According to DFT-PBEsol, tetragonal zirconium sesquioxide (#115) has a shear modulus G of 129 GPa and a Young's modulus of 330 GPa.
At the r²SCAN+D4 level, trigonal CdP2O6N2H6 (#143) shows a shear modulus G of 23 GPa and a Young's modulus of 59 GPa.
According to r²SCAN+rVV10, tetragonal BeSiSb2 (#122) has a shear modulus G of 45 GPa and a Young's modulus of 109 GPa.
At the r²SCAN+rVV10 level, BiAl(BO3)2 (R-3) shows a shear modulus G of 82 GPa and a Young's modulus of 213 GPa.
According to DFT-r2SCAN, hexagonal Ta3CsSe6 (#189) has a shear modulus G of 18 GPa and a Young's modulus of 45 GPa.
According to r²SCAN+rVV10, monoclinic Ba7Hf4O17 (#14) has a shear modulus G of 65 GPa and a Young's modulus of 167 GPa.
At the DFT-r2SCAN level, tetragonal Zr19N20 (#87) shows a shear modulus G of 158 GPa and a Young's modulus of 392 GPa.
According to DFT-r2SCAN, rhombohedral Al5Nb2ZrMgSc (#166) has a shear modulus G of 82 GPa and a Young's modulus of 197 GPa.
According to DFT-r2SCAN, orthorhombic Bi2NiSm5 (#55) has a shear modulus G of 31 GPa and a Young's modulus of 78 GPa.
According to DFT-r2SCAN, monoclinic Nb2Ta2AlLiO12 (#12) has a shear modulus G of 90 GPa and a Young's modulus of 229 GPa.
According to r²SCAN+U, triclinic ZnCu16Gd7O32 (#1) has a shear modulus G of 60 GPa and a Young's modulus of 160 GPa.
According to r²SCAN+rVV10, cubic mercuric telluride (#205) has a shear modulus G of 15 GPa and a Young's modulus of 40 GPa. In experiments on HgTe (F-43m), the shear modulus is 14.6 GPa (290 K, Hill average from single-crystal stiffnesses) and the Young's modulus is 39.4 GPa (290 K, Hill average from single-crystal stiffnesses).
According to r²SCAN+U, LiMoO2 (R-3m) has a shear modulus G of 37 GPa and a Young's modulus of 98 GPa.
According to DFT-r2SCAN, monoclinic Hg2AgBa2CsTe2Se2F2 (#8) has a shear modulus G of 13 GPa and a Young's modulus of 34 GPa.
According to DFT-r2SCAN, 312 MAX phase SnTi3C2 has a shear modulus G of 123 GPa and a Young's modulus of 297 GPa. When SnTi3C2 (P63/mmc) is measured, the Young's modulus is 245 GPa (312 MAX phase, 298 K, mean over grain orientations, nanoindentation).
At the DFT-r2SCAN level, monoclinic Cu3O4 (#12) shows a shear modulus G of 37 GPa and a Young's modulus of 101 GPa.
At the DFT-r2SCAN level, triclinic BeZn7TeSe7 (#1) shows a shear modulus G of 32 GPa and a Young's modulus of 81 GPa.
According to DFT-r2SCAN, SrMg3Pt2Ga2 (P3m1) has a shear modulus G of 32.7 GPa and a Young's modulus of 82.3 GPa.
According to r²SCAN+rVV10, orthorhombic Sn2TiO6 (#60) has a shear modulus G of 96 GPa and a Young's modulus of 250 GPa.
At the r²SCAN+D4 level, Sb7P (R3m) shows a shear modulus G of 24 GPa and a Young's modulus of 59 GPa.
According to DFT-r2SCAN, tetragonal Ir2MnW (#123) has a shear modulus G of 160 GPa and a Young's modulus of 395 GPa.
According to DFT-PBEsol, orthorhombic Pt2OsMo3 (#51) has a shear modulus G of 174 GPa and a Young's modulus of 442 GPa.
At the r²SCAN+rVV10 level, orthorhombic bismuth trisulfide (#70) shows a shear modulus G of 19 GPa and a Young's modulus of 47 GPa. Experimentally, Bi2S3 (Pnma) has a Young's modulus of 41.5 GPa.
According to r²SCAN+rVV10, trigonal Nb2SnS6 (#164) has a shear modulus G of 27 GPa and a Young's modulus of 69 GPa.
According to DFT-r2SCAN, Ti2Cu2O (P-3m1) has a shear modulus G of 47 GPa and a Young's modulus of 127 GPa.
According to DFT-r2SCAN, monoclinic Re3Mo4W4Si22 (#12) has a shear modulus G of 183 GPa and a Young's modulus of 434 GPa.
According to r²SCAN+rVV10, hexagonal Ta3SeI4Br3 (#186) has a shear modulus G of 18 GPa and a Young's modulus of 45 GPa.
According to DFT-r2SCAN, triclinic Fe15Mn40B (#1) has a shear modulus G of 47 GPa and a Young's modulus of 118 GPa.
At the DFT-r2SCAN level, hexagonal Ni13Dy3B2 (#191) shows a shear modulus G of 84 GPa and a Young's modulus of 216 GPa.
According to r²SCAN+rVV10, trigonal GaAgP2S6 (#163) has a shear modulus G of 19 GPa and a Young's modulus of 48 GPa.
According to r²SCAN+D4, monoclinic TiAlTe3Cl (#6) has a shear modulus G of 10 GPa and a Young's modulus of 24 GPa.
According to DFT-r2SCAN, monoclinic Au9Ag2Cu22Pd3 (#12) has a shear modulus G of 43 GPa and a Young's modulus of 117 GPa.